Calculated properties

Experiment gives InAs (F-43m) a volume of 27.79 Å³/atom (diffraction). At the PBE level, rock-salt InAs (space group Fm-3m) shows a volume per atom of 24 Å³/atom.
At the r2SCAN+rVV10 level, a sheet of ReAg2Cl6 (space group R-3) (1 layer) shows an ionization potential (IP) of 6.7 eV.
According to PBE+D3(BJ), a nanosheet of InS (space group P6_3/mmc, no. 194) (number of layers: 2) has a mean NN distance of 2.532 Å, a thickness between the outermost atoms of 13.28 Å and an average layer spacing d_avg of 8.102 Å.
According to PBE, the (11-20) facet of ferroelectric LiNbO3 (space group R3c, no. 161) (film 7.7 angstroms in thickness) has an ionization potential (IP) of 7.1 eV.
At the PBEsol level, GaAl3As4 (space group Pm) shows a θD from the mean sound velocity of 360.4 K.
According to PBE+D3(BJ), a sheet of ZrSeTe (space group P3m1) (3 layers) (remark: doubtful) has a work function φ of 5.0 eV.
At the PBEsol level, the (1 1 0) facet of fcc Ni (film 14.7 angstroms in thickness) shows a magnetic moment of 0.6 μB/atom.
According to rVV10, ZrMoTe4 (space group P2_1/m, no. 11) has an a-axis length of 6.623 Å, a b-axis length of 3.746 Å, a c lattice constant of 14.09 Å and an interaxial angle β in the conventional cell of 99.09 degrees.
According to PBE+D3(BJ), a nanosheet of ordered GaTe0.5Se0.5 (space group P3m1, no. 156) (layer count 1) has a mean NN distance of 2.519 Å, a thickness between the outermost atoms of 4.919 Å and an a-axis length of 3.933 Å.
According to PBE, the (100) surface of NbW2Mo2 (space group C2/m) (19.6 Å film) has a calculated VBM–CBM gap of 0.0 eV.
According to PBE, the O_{N} defect in δ-WN (space group P-6m2, no. 187) (site fraction 1/18) has a N(E) within ~0.4 eV of EF of 0.456 states/eV per atom.
According to r2SCAN, the Ga_{Sn} defect in ordered Sn0.125Si0.375Ge0.5 (space group P-43m, no. 215) (site fraction 1/4) has an a-axis length of 5.658 Å, a ⟨dNN⟩ (dopant site, 4-fold coordination) of 2.417 Å and a relative variation of the volume per atom of -1.491 %.
According to PBEsol, the (001) surface of YbSi (space group Cmcm) (9.6 Å film) has a N(E) within ~0.2 eV of EF of 0.291 states/eV per atom.
According to PBE+D3(BJ), the Sc_{W} defect (site 4 of 4) in ordered WS1.75Te0.25 (space group P3m1, no. 156) (site fraction 1/12) has an a-axis length of 3.232 Å, a c lattice constant of 24.43 Å, a ⟨dNN⟩ (dopant site, 6-fold coordination) of 2.517 Å and a relative variation of the volume per atom of 1.464 %.
At the PET-OMAD-S+D3(BJ) (machine-learned potential) level, a nanosheet of ordered GaSe0.5S0.5 (space group P3m1, no. 156) (layer count 1) shows a cleaving energy of 0.5 J/m².
According to PBE+D3(BJ), the (1 0 0) facet of MgPbO2 (space group P4/nmm, no. 129) (film 6.0 angstroms in thickness) has an electron affinity χ of 3.0 eV.